* LiFeO2 [C2/m]: r²SCAN+U largest atom-resolved magnetic moment 3.96 Bohr magnetons, net magnetization 0.00 T, energy of the lowest non-ferromagnetic order relative to the ferromagnetic state -117 meV per magnetic atom; vs experiment: LiFeO2 (tetragonal, I41/amd): ordered moment = 4.5 μB (for Fe, 77 K)
* chromium thiobromide [#59]: GGA-PBE largest atom-resolved magnetic moment 2.71 Bohr magnetons, net magnetization 0.45 T, energy of the lowest non-ferromagnetic order relative to the ferromagnetic state 0.0 meV per magnetic atom; vs experiment: ordered moment = 3.09 μB (for Cr, at 1.8 K, by neutron diffraction, on a powder), saturation moment per atom = 0.9167 μB (orthorhombic layered van der Waals, single crystal, in a saturating field, magnetization)
* Mn$_{2}$TiRuO$_{6}$ [#146]: r²SCAN largest atom-resolved magnetic moment 3.81 Bohr magnetons, net magnetization 0.88 T, unsigned degree of spin polarisation at E$_{F}$ 100 %, energy of the lowest non-ferromagnetic order relative to the ferromagnetic state 43 meV per magnetic atom
* NiMn$_{6}$Cl$_{14}$ [#147]: r²SCAN+U+rVV10 largest atom-resolved magnetic moment 4.47 Bohr magnetons, net magnetization 0.71 T, energy of the lowest non-ferromagnetic order relative to the ferromagnetic state -21 meV per magnetic atom
* K$_{2}$Fe$_{3}$Se$_{4}$ [#72]: r²SCAN largest atom-resolved magnetic moment 3.32 Bohr magnetons, net magnetization 0.00 T, energy of the lowest non-ferromagnetic order relative to the ferromagnetic state -119 meV per magnetic atom; vs experiment: KFe1.5Se2 (alloy, 122 phase, rhombus iron vacancy order): ordered moment = 2.8 μB (for Fe, neutron diffraction)
* Rb2MnCl6 [P-3m1]: GGA-PBE largest atom-resolved magnetic moment 2.75 Bohr magnetons, net magnetization 0.00 T, energy of the lowest non-ferromagnetic order relative to the ferromagnetic state -3 meV per magnetic atom
* Ti$_{2}$Ta$_{3}$HgF$_{2}$ [#12]: r²SCAN+rVV10 (remark: the magnetic order is undecided) largest atom-resolved magnetic moment 0.09 Bohr magnetons, net magnetization 0.03 T, unsigned degree of spin polarisation at E$_{F}$ 0.0 %, energy of the lowest non-ferromagnetic order relative to the ferromagnetic state 0.0 meV per magnetic atom
* MgFeRhS4 [Imma]: r²SCAN largest atom-resolved magnetic moment 3.45 Bohr magnetons, net magnetization 0.00 T, energy of the lowest non-ferromagnetic order relative to the ferromagnetic state -129 meV per magnetic atom
* PdSnF6 [R-3]: GGA-PBE largest atom-resolved magnetic moment 1.38 Bohr magnetons, net magnetization 0.00 T, energy of the lowest non-ferromagnetic order relative to the ferromagnetic state -14 meV per magnetic atom
* zircon-type cerium(III) vanadate: r²SCAN+U (remark: the magnetic order is undecided) largest atom-resolved magnetic moment 0.91 Bohr magnetons, net magnetization 0.00 T, energy of the lowest non-ferromagnetic order relative to the ferromagnetic state -1 meV per magnetic atom
* NiF3 [R-3]: r²SCAN+U largest atom-resolved magnetic moment 1.68 Bohr magnetons, net magnetization 0.27 T, energy of the lowest non-ferromagnetic order relative to the ferromagnetic state 10 meV per magnetic atom
* MnAlSb2O6 [P1]: r²SCAN+rVV10 (remark: the magnetic order is undecided) largest atom-resolved magnetic moment 3.24 Bohr magnetons, net magnetization 0.32 T, energy of the lowest non-ferromagnetic order relative to the ferromagnetic state 0.0 meV per magnetic atom